First-principles data

DFT-r2SCAN run on magnesium antimonide (P-3m1), ε_[11-20] = +1%, uniaxial finished: volume = 26.3 Å³ per atom [experiment: unstrained Mg3Sb2 (P-3m1): volume 26.18 Å³/atom (diffraction)]
DFT-PBEsol run on palladium trifluoride (R-3c) finished: volume = 13.3 Å³ per atom [experiment: volume 12.78 Å³/atom (diffraction)]